First-principles data

PBEsol predicts that CuSn2 in Fm-3m, #225 has a formation energy from the elements of 0.0 eV/atom.
SG4 predicts that MoWO6 in Cmm2, #35 (remark: doubtful) has an orientationally averaged effective hole mass (harmonic average) of 1.688 m_0.
AK13 predicts that ZnGa2GeN4 in I-42m (+3% biaxial strain in the (001) plane) has a calculated minimum direct band gap of 2.114 eV. Experiment gives unstrained ZnGa2GeN4 (alloy, P63mc) a band gap of 3.02 eV.
PBEsol predicts that SrMn2As2 in I4/mmm, #139 (pressure: 0.5 GPa) has a lowest zone-center optical phonon frequency (negative if imaginary) of 98.30 cm⁻¹.
PBEsol gives MoZn3Ga3 in R-3m, #166 a compression modulus of 117 GPa.
r2SCAN predicts that BaIn2AgZn in I4mm, #107 has a mass density of 6.896 g/cc, a mean nearest-neighbour distance of 2.917 Å, a unit cell dimension a of 4.641 Å, a unit cell dimension c of 12.08 Å and a mean distance between the indium site and the 4 closest atoms of 2.866 Å.
HSE06 gives Cs2PtF6 in Fm-3m, #225 a calculated minimum direct band gap of 5.067 eV.
r2SCAN predicts that HfPdIn in P63/mmc, #194 has a density of states within about 0.2 eV of the Fermi energy of 0.494 states/eV per atom, an intraband plasma frequency ωp (isotropic average) of 5.419 eV, an intraband plasma energy for polarisation parallel to the basal plane of 3.570 eV, an unscreened plasma frequency along c of 7.913 eV, a (ρλ)_avg over directions of 11.14 10⁻¹⁶ Ω m² and a (ρλ)_ab of 24.08 10⁻¹⁶ Ω m².